We ran r2SCAN on Sr4Pd2Au in R-3m and found that its atomic volume is 30.3 A^3/atom.
We ran PBEsol+DMFT on TiIr2 in Cmmm and found that its theoretical electronic band gap is 0.00 eV.
When Sn_Ga in PdGaAl in I4mm (1 of 9 replaced) is calculated with r2SCAN, the electronic DOS in a window of about ±0.4 eV centered on the Fermi energy is 0.224 states/eV per atom.
When Sb substituting for Se (site 1 of 3) in Nb2W2S5Se3 in Pm (1 in 6) is calculated with r²SCAN+D3(BJ)-ATM, the ΔE_sub is 2.16 eV.
We ran MACE-MPA-0 (machine-learned potential) on BaSrRu2Ir2O12 in C2 and found that its atomic volume is 15.2 A^3/atom.
We ran WC on Co_Zn in Ba2ZnO3 in C2/c (1 of 4 replaced) (remark: doubtful: it includes the strain energy of another functional's geometry) and found that its ΔE_sub is 1.79 eV.
When SrO2 in Cmcm is calculated with r2SCAN (remark: doubtful), the lattice constant a is 5.152 Å and the b lattice parameter is 8.271 Å.
When Cu2HfSe3 in C2/m is calculated with PBEsol, the theoretical minimum direct energy gap is 0.551 eV.
When Sc6BiO12 in R-3 is calculated with PBEsol, the electronic DOS in a window of about ±0.4 eV centered on the Fermi energy is 0.564 states/eV per atom.
When Ga_Al in Ti2Cu3Al in P63/mmc (1 of 6 replaced) is calculated with AM05 (remark: doubtful: it includes the strain energy of another functional's geometry), the ΔE_sub is -0.11 eV.
We ran PBEsol on a (100)-oriented slab of ScCoC2 (film thickness ~12 Å) and found that its theoretical electronic band gap is 0.00 eV.
When MnCu3Al6 in P3m1 is calculated with HSE06 (remark: doubtful: it includes the strain energy of another functional's geometry), the ΔH_f is -0.12 eV per atom.
We ran PBEsol0 on Co substituting for Se in β-InSe in P63/mmc (6.25% Co) (remark: doubtful: the moment doesn't fit the electron count, so bands are partly filled on this k-mesh) and found that its theoretical widest gap in the density of states around E_F is 0.695 eV, its theoretical energy of the lowest unoccupied state relative to the highest occupied state is 0.000 eV, its net magnetic moment of the simulation cell (spin only) is 1.498 μ_B and its maximum atom-resolved spin moment is 1.904 μ_B. In experiments on undoped InSe (P63/mmc), the band gap is 1.27 eV (300 K, optical absorption).
We ran r2SCAN on the SrCaZn2Si2 (11-20) surface in P-3m1 (10.5 Å thin film) and found that its EA is 3.46 eV.
We ran vdW-DF-C09 on S_i[0] in Mo3S3I in R-3 (28 atoms per supercell) and found that its electronic DOS in a window of about ±0.4 eV centered on the Fermi energy is 0.475 states/eV per atom.
We ran MACE-MPA-0 (machine-learned potential) on the (111) surface of TaH2 in Fm-3m (15.6 Å film) and found that its surface energy σ is 1.05 J/m2.
When Cd_Al (next to 6 Al and 6 Rh) in Rh2Al5 in P63/mmc (1 of 20 replaced) is calculated with HSE06, the ΔE_sub is 1.93 eV.
When the (101) surface of ZrTiPd in P4/mmm (12.2 Å film) is calculated with HSE06, the workfunction is 3.15 eV.
When the Mn4RhCo3 (100) surface in I4/mmm (10.1 Å thin film) is calculated with PBEsol, the net magnetic moment μ is 2.00 μ_B/atom.
We ran r2SCAN on the L12 Pt3Sn (311) surface (3.6 Å thin film) and found that its electronic DOS in a window of about ±0.2 eV centered on the Fermi energy is 0.819 states/eV per atom.
We ran HSE06 on Al substituting for Ge in Ti3Ge in I4/mmm (1 in 9) and found that its electronic DOS in a window of about ±0.4 eV centered on the Fermi energy is 0.643 states/eV per atom.
We ran AM05 on Zr2Cu3Ga in Fmmm (remark: doubtful: it includes the strain energy of another functional's geometry) and found that its ΔH_f is -0.29 eV per atom.
We ran PBEsol on CaNi2Al2 in Fmmm and found that its electronic DOS in a window of about ±0.4 eV centered on the Fermi energy is 0.564 states/eV per atom.
When In2AlAs3 in P63mc is calculated with PBEsol, the atomic volume is 26.3 A^3/atom.
We ran PBEsol on the FeIr3Zn2 (010) surface in Cmmm (19.0 Å thin film) and found that its theoretical electronic band gap is 0.00 eV.
We ran MS0 on As_S in Li2PbSnS2Se2 in C2 (1 of 8 replaced) and found that its net magnetic moment of the simulation cell (spin only) is 0.999 μ_B and its maximum atom-resolved spin moment is 0.289 μ_B.
We ran mBEEF on V_O[0] (4-fold site) in CaBi2ZrO6 in R3 (30-atom supercell, referenced to the pure elements) (remark: doubtful: it includes the strain energy of another functional's geometry) and found that its ΔE_f is 4.39 eV.
We ran LDA on Al_Pt[0] in Ca2PtAl3 in P63/mmc (36-atom supercell, referenced to the pure elements) (remark: doubtful: it includes the strain energy of another functional's geometry) and found that its ΔE_f is 2.07 eV.
We ran HSE12s on V_Cs[0] in CsNi2F6 in I41/amd (36 atoms per supercell) (remark: doubtful: the cells may be in different spin or electronic states, so their differences needn't come from the stated change) and found that its maximum atom-resolved spin moment is 1.702 μ_B.
We ran MS-B86bl on V_Pt[0] in BaRhPt2Ga4 in R-3m (32 atoms per supercell) and found that its electronic DOS in a window of about ±0.4 eV centered on the Fermi energy is 0.403 states/eV per atom.
We ran PBEsol on Pt_Ni (site 3 of 4) in PdNi7 in P4/mmm (with 3.57% platinum) and found that its lattice constant a is 2.527 Å, its cell length c is 13.95 Å, its ⟨d_NN⟩ (dopant site, 12-fold coordination) is 2.522 Å and its change in average atomic volume is 1.506 %.
When Rh6Ni5 in P-1 is calculated with HSE06 (remark: doubtful: it includes the strain energy of another functional's geometry), the ΔH_f is -0.07 eV per atom.